Simulation summary

Q: What does vdW-DF-cx give for a (101) film of VMo4Si3 (roughly 11 angstroms thick, using the ordered phase's crystallographic axes, outermost molybdenum atoms replaced by tungsten)?
A: The vacuum work function is 4.34 eV.

Task: estimate the r2SCAN result for the (001) facet of Y3Pt (space group Pnma, No. 62) (6.4 Å slab).
Answer: vacuum work function 3.26 eV

Task: estimate the LDA result for the (001) facet of θ-CuGa2 (5.8 Å slab).
Answer: vacuum work function 4.69 eV

Q: What does r2SCAN give for a (010) film of Mg2CuNiGe2 (approximately 12 Å in thickness, {001}-oriented with respect to the parent tetragonal axes)?
A: The vacuum work function is 3.66 eV.

Q: What does LDA give for the (010) facet of YIrSi (space group Pnma, No. 62) (4.2 Å slab)?
A: The vacuum work function is 2.59 eV.

Q: What does r2SCAN give for the (10-10) facet of AuCu2InSn4 (space group P-3m1, No. 164) (11.3 Å slab)?
A: The vacuum work function is 4.20 eV.

Q: What does LDA give for the (11-20) facet of V2RhC (space group P6_3/mmc, No. 194) (7.1 Å slab)?
A: The vacuum work function is 4.01 eV.

Task: estimate the r²SCAN+rVV10 result for neutral antisite Se on the As sublattice in a sheet of MnAsSe4 (36 atoms/cell).
Answer: vacuum work function 5.53 eV

Q: What does vdW-DF3-opt1 give for the (100) facet of MgPt5Ag2 (space group I4/mmm, No. 139) (5.9 Å slab)?
A: The vacuum work function is 5.24 eV.

Task: estimate the PBEsol result for the (100) facet of Gd2CoAl4Ge2 (space group I4/mmm, No. 139) (4.1 Å slab).
Answer: vacuum work function 3.84 eV

Task: estimate the PBEsol result for the (110) surface of FeSi2 (space group P4/mmm) (5.7 Å film).
Answer: vacuum work function 4.92 eV
As measured, FeSi2 (Cmce) has a work function of 4.7 eV (film, ultraviolet photoelectron spectroscopy).

Task: estimate the HSE06 result for the (010) facet of CuFe2S3 (space group Pnma, No. 62) (14.4 Å slab).
Answer: vacuum work function 5.49 eV

Task: estimate the PBEsol result for the (100) surface of PtPd3 (space group I4/mmm) (3.9 Å film).
Answer: vacuum work function 5.33 eV

Q: What does MGGAC give for the (100) facet of SrNiGeN (space group P4/nmm, No. 129) (7.5 Å slab) (remark: doubtful)?
A: The vacuum work function is 2.97 eV.

Q: What does vdW-DF2 give for the (10-11) facet of YAlSi2 (space group P-3m1, No. 164) (6.7 Å slab)?
A: The vacuum work function is 4.12 eV.

Q: What does HSE06 give for a (110) film of WIr2Ga (around 10 angstroms thick, outermost gallium swapped out for aluminum)?
A: The vacuum work function is 4.79 eV.